Crystal  Symmetry  Functional  Atomic volume [Å3/atom]  experiment
Ba₄AgIn₂  I4/mmm  r2SCAN  42.3  -
C22H12S4  P-1  r2SCAN+rVV10  10.7  volume 10.92 Å³/atom (93 K, diffraction)